First-principles data

Q: What does HSE give for GaAg2BSe4 (P1, triclinic)?
A: The theoretical least direct gap is 2.07 eV.

Task: estimate the HSE result for TaMgLaCaO6 (Pc, monoclinic).
Answer: theoretical band gap 5.88 eV

Task: estimate the r²SCAN result for RbSc5S8 (C2/m).
Answer: volume 22.8 Å³/atom

Task: estimate the HSE result for hieratite (K2SiF6).
Answer: theoretical least direct gap 9.91 eV
As measured, K2SiF6 (Fm-3m) has an optical gap of 9.6 eV (powder, 7.3 K, exciton peak in synchrotron VUV luminescence excitation spectrum).

Task: estimate the r²SCAN result for the (010) surface of arsenopyrite FeAsS (spin-unpolarized).
Answer: surface energy 1.29 J/m2

Q: What does PBEsol+DMFT at 600 K with a fixed double counting give for Fe5P4O16 (P-1, triclinic) (double counting: fixed, bands: pbesol, kelvin: 600)?
A: The magnetic ions' share of the states at the poorer edge of the gap by DMFT, taken as 0 if there is no gap or a wide band sets it is 7 %.

Q: What does r²SCAN give for Ag2InAlSe4 (I-4)?
A: The bulk modulus is 54 GPa.

Q: What does r²SCAN give for the (010) surface of AlCaSiN3 (Cc, monoclinic)?
A: The ionization potential is 4.75 eV.

Task: estimate the r²SCAN result for Ca2AlVO5 (Ima2).
Answer: shear modulus 76 GPa and Young's modulus 195 GPa

Task: estimate the r2SCAN+rVV10 result for Ga3Te (R-3m, rhombohedral).
Answer: magnetic moment 0.00 μB/atom

Q: What does r²SCAN give for the (112) surface of CeNiGa6 (P4/mmm)?
A: The surface energy is 1.03 J/m2.

Task: estimate the HSE result for ZrMgN2 (I41/amd, tetragonal).
Answer: theoretical band gap 1.60 eV

Q: What does r²SCAN give for Al6Mn (Cmcm, orthorhombic)?
A: The magnetic moment is 0.00 μB/atom.

Q: What does r²SCAN give for the (001) surface of CuPd4Fe3 (P4/mmm, tetragonal)?
A: The surface energy is 1.68 J/m2.

Q: What does r²SCAN give for Ti3CN2 (Immm, orthorhombic)?
A: The formation energy is -1.66 eV/atom.

Task: estimate the PBEsol+DMFT at 600 K with a fixed double counting result for AlCr3C2 MAX phase (P63/mmc, hexagonal) (double counting: fixed, bands: pbesol, kelvin: 600).
Answer: magnetic ions' share of the states at the poorer edge of the gap by DMFT, taken as 0 if there is no gap or a wide band sets it 0.00 %

Q: What does HSE give for FeCdLiF6 (P-31c, trigonal)?
A: The volume is 12.3 Å³/atom.

Task: estimate the r²SCAN result for Li2CaSiO4 (I-42m).
Answer: density 2.97 g/cm³, energy above competing phases -19 meV/atom and cohesive energy 5.57 eV/atom

Task: estimate the r²SCAN result for the (11-1) surface of Au2Ni4Si7 (C2/m, monoclinic) (spin-unpolarized).
Answer: work function 4.97 eV

Task: estimate the r²SCAN result for the (11-2) surface of ZrHf5C4 (C2/m, monoclinic).
Answer: work function 3.54 eV

Task: estimate the AFQMC on cohesion (with the RPA's size correction) result for LiAlGeSe4 (I-4).
Answer: cohesive energy by AFQMC 3.68 eV per atom and share of the cohesive energy that comes from correlation 40.5 %

Task: estimate the r²SCAN result for Cu2AgPS4 (Pmn21, orthorhombic).
Answer: density 4.43 g/cm³, energy above competing phases -2 meV/atom and cohesive energy 3.57 eV/atom

Q: What does r²SCAN give for L12 CoNi3 (Pm-3m)?
A: The volume is 10.7 Å³/atom.

Task: estimate the r²SCAN result for Al2Zn10Y (Fmmm, orthorhombic).
Answer: formation energy -0.19 eV/atom

Task: estimate the r²SCAN result for La3Co2Ga3 (Cmcm).
Answer: formation energy -0.41 eV/atom

Q: What does a learned potential, at 300 K with vibrations, on a structure that the potential relaxed and DFT didn't give for MgSnO3 (R3c)?
A: The volume at 300 K with vibrations by a learned potential is 11.02 Å³ per atom.

Q: What does r2SCAN+U give for Co3BiO8 (P41, tetragonal)?
A: The largest atomic moment is 0.97 μB, the magnetisation is 0.00 T and the lead of parallel spins over the best other order is -16 meV per magnetic atom.

Q: What does r²SCAN give for Cd5Au2Ba (Immm, orthorhombic)?
A: The magnetic moment is 0.00 μB/atom.

Task: estimate the r²SCAN result for CoFeB2 (P21/m, monoclinic).
Answer: magnetic moment 0.00 μB/atom

Q: What does r²SCAN give for AgThPO (P4/nmm, tetragonal)?
A: The formation energy is -2.07 eV/atom.

Task: estimate the r2SCAN+rVV10 result for Ag3BiTe3 (R-3).
Answer: density 7.80 g/cm³, energy above competing phases 35 meV/atom and cohesive energy 2.91 eV/atom

Q: What does G0W0@r2SCAN (with r2SCAN's spin-orbit coupling added) give for CdMg2Te3 (Cc, monoclinic)?
A: The theoretical least direct gap by G0W0 with spin-orbit coupling is 3.02 eV and the theoretical excess of the least direct gap over the band gap by G0W0 with spin-orbit coupling is 0.00 eV.